DFT results

At the mBEEF level, ordered IrBiTe0.25Se0.75 (R3) shows a volume of 21.2 Å³ per atom.

According to HSE06, Pb5SnTe6 (C2/m) (+2.25% (100) biaxial strain) (remark: without LO-TO splitting) has a highest optical phonon frequency at Γ of 104 1/cm.

According to r²SCAN+D3(BJ), GeBiTe3 (R-3) (on the lattice of SiBiTe3) has a calculated lowest direct bandgap of 0.718 eV.

At the rVV10 level, Ga2O11Si3Sn (P1) (remark: doubtful) shows a harmonic average of the effective mass of holes over crystal directions of 6.654 m0.

At the mBEEF level, Rb2AgRhH6 (P-3m1) (-3% biaxial strain in the (0001) plane) shows a strain energy of 5.716 meV/atom and a direction-averaged in-plane stress σ_ip (positive for tension) of -1.709 GPa.

At the PBEsol level, CoCuNi (Imm2) shows a bulk modulus of 210 GPa.

At the HSE06 level, InGaGe2O7 (Imma) shows a volume of 10.0 Å³ per atom.

At the PET-MAD-S 1.6 (machine-learned potential) level, Tl2HfBr6 (C2/m) (remark: without LO-TO splitting) shows a highest optical phonon frequency at Γ of 205 1/cm.

According to r²SCAN+D3(BJ)-ATM, BeCd2Se3 (P3m1) has a volume of 24.5 Å³ per atom.

At the rev-vdW-DF2 level, As2BaCuSr (Cmc21) shows a DOS within ~0.2 eV of E_F of 0.638 states/eV per atom.

According to PET-OMAD-S (machine-learned potential), rock-salt PbTe (Fm-3m) has a bulk modulus of 40 GPa. As measured, it has a bulk modulus of 39.8 GPa.

According to r2SCAN, HfNY2 (Immm) (same cell size and shape as Sc2HfN) has a DOS within ~0.2 eV of E_F of 0.810 states/eV per atom and a ⟨v_F⟩ of 3.342 10⁵ m/s.

According to PET-OMat-S+D3(BJ) (machine-learned potential), MgGeAs2 (I-42d) has a volume of 24.6 Å³ per atom.

According to PBEsol, GeLaNRu2Si (I4mm) has a volume of 16.4 Å³ per atom.

At the HLE16 level, chalcopyrite AgAlSe2 (I-42d) shows a mean high-frequency relative permittivity of 4.885 and a zero-frequency electronic refractive index (directional average) of 2.210. Experiment gives it a refractive index of 2.47 (chalcopyrite).

According to optPBE-vdW, AgCd3Ta6 (Amm2) has a volume of 19.3 Å³ per atom.